vdW-DF predicts that tetragonal KYCo₂O₆ [No. 123] has a magnetic moment per atom of 0.34 μB/atom.
rev-vdW-DF2 predicts that rhombohedral WSSe [No. 160] has a theoretical lowest direct band-gap energy E_dir of 1.742 eV. When WSSe (alloy, P63/mmc) is measured, the optical gap is 1.77 eV (1 layer, micro-photoluminescence peak).
LDA predicts that ScAlO3 [C2/m] (-1.5% biaxial strain in the (001) plane) has a maximum first-shell bond length around oxygen of 2.236 Å and a perpendicular strain ε_⊥ along the (001) normal of 1.080 %.
GGA-PBEsol predicts that a sheet of ZrSnS4 (+1% biaxial strain in its plane) (remark: doubtful: the gap is so narrow that the bands may be inverted) has an electron effective mass m* of 0.39 mₑ.
GGA-PBEsol gives tetragonal barium tritelluride [No. 113] (-1.2% uniaxial strain along [100]) (remark: without LO-TO splitting) a highest optical phonon frequency at Γ of 145 cm⁻¹.
GFN1-xTB (tight binding) predicts that hexagonal TiMoS₄ [No. 187] (+1.5% uniaxial strain along [1-100]) (remark: doubtful: it relaxed to a cell whose proportions differ from the given one's by over 8%) has an average volume per atom of 17.7 Å3/atom.
LAK predicts that cubic HfZr₃C₄ [No. 221] (-1% uniaxial strain along [111]) has a density of states within about 0.2 eV of the Fermi energy of 0.096 states/eV per atom.
LDA gives hexagonal CsK₂ [No. 194] (-2% biaxial strain in the (0001) plane) an a-axis lattice constant of 8.299 Å, a c of 14.46 Å, a crystal density of 1.626 g/cm^3, a mean distance to the closest neighbouring atom of 4.398 Å, a smallest first-neighbour distance of cesium of 4.877 Å and a maximum first-shell bond length around cesium of 5.413 Å.
MACE-MPA-0 (machine-learned potential) predicts that tetragonal Pb₃Zr₂O₇ [No. 139] (remark: without LO-TO splitting) has a highest optical phonon frequency at Γ of 695 cm⁻¹.
LDA predicts that orthorhombic InBiO₄ [No. 63] has a crystal density of 7.316 g/cm^3, a mean distance to the closest neighbouring atom of 2.020 Å, an a-axis lattice constant of 5.783 Å, a b-axis length of 9.199 Å, a c of 6.618 Å and a mean distance between the bismuth site and the 4 closest atoms of 2.013 Å.
GGA-PBE gives rhombohedral Ca₃PtNi₆B₂ [No. 166] an a-axis lattice constant of 5.153 Å and a c of 21.69 Å.
r²SCAN predicts that orthorhombic RbNa₂MnO₃ [No. 62] has a maximum atom-resolved spin moment of 3.670 μB.
GGA-PBE predicts that an isolated sheet of ZrPtSe₄ has a theoretical electronic band gap of 0.84 eV.
GGA-PBE predicts that rhombohedral Sc₂InGaO₆ [No. 146] has an a-axis lattice constant of 5.333 Å, a c of 14.32 Å, a crystal density of 5.232 g/cm^3, a mean distance to the closest neighbouring atom of 2.038 Å, a smallest first-neighbour distance of scandium of 2.060 Å and a maximum first-shell bond length around scandium of 2.203 Å.
GGA-PBEsol gives orthorhombic SnSi₂Ge₃ [No. 44] (-1% uniaxial strain along [001]) an average volume per atom of 23.4 Å3/atom.
GGA-PBE predicts that Al2NP [P3m1] has an a-axis lattice constant of 3.487 Å, a c of 5.791 Å, a crystal density of 2.694 g/cm^3, a mean distance to the closest neighbouring atom of 2.037 Å, a smallest first-neighbour distance of phosphorus of 2.259 Å and a maximum first-shell bond length around phosphorus of 2.372 Å.